According to TPSS, CSn in P3m1, no. 156 has a calculated band gap of 0.00 eV.
At the DFT (PBEsol) level, AsB4P3 in R3m, no. 160 shows a bulk modulus K of 162 GPa.
According to MS0, As2Bi2Hf3Ta in P3m1, no. 156 has a formation energy of -0.46 eV atom⁻¹.
At the DFT (PBEsol) level, Cl6MgSn in P312, no. 149 shows a shear modulus (VRH average) of 19.00 GPa, a VRH Young's modulus of 48.22 GPa, an elastic tensor component C11 of 57.19 GPa, an elastic tensor component C12 of 21.74 GPa and an elastic tensor component C13 of 22.64 GPa.
At the OFR2 level, Y2Ni3 in Cmce shows a formation energy of -0.41 eV atom⁻¹.
At the DFT (r2SCAN) level, wolframite NiO4W (spins up-up-down-down) shows a max. atomic spin moment ms of 1.638 μB and a magnetic energy difference E − E(FM start) of -5.127 meV per Ni atom. Experimentally, NiO4W (P2/c) has an ordered moment of 2.25 μB (single crystal, for Ni, single-crystal neutron diffraction).
At the PET-MAD-S 1.6 (machine-learned potential) level, F6LiRbZr in P312, no. 149 shows an elastic tensor component C44 of 14.63 GPa, a Voigt-Reuss-Hill Poisson ratio ν_VRH of 0.300, a polycrystalline P-wave velocity of 3.771 km/s, a transverse sound velocity vt of the polycrystalline aggregate of 2.015 km/s and a Debye characteristic temperature from elastic data of 260.1 K.
According to vdW-DF-C09, TiAu5As in P4/mmm has a density of states within about 0.2 eV of the Fermi energy of 0.696 states/eV per atom, a spin polarisation near the Fermi level of 1.56 % and a max. atomic spin moment ms of 0.358 μB.
According to DFT (r2SCAN), Ca3MgMo4O16 in C2, no. 5 has a cell volume per atom of 12.3 Å^3/atom.
According to LAK, B3W2 in Imm2, no. 44 (+1% biaxial strain in the (100) plane) has a density of states within about 0.2 eV of the Fermi energy of 0.255 states/eV per atom.
According to SOGGA, Hf2TiTe6 in C2/m (+1% biaxial strain in the (100) plane) has a calculated band gap of 0.00 eV.
According to DFT (PBEsol), In3N7Sc4 in I4/mmm, no. 139 (at 3 GPa) has a hole conductivity effective mass (directional harmonic mean) of 0.481 m0 and a median of the optical transition energies of 4.864 eV.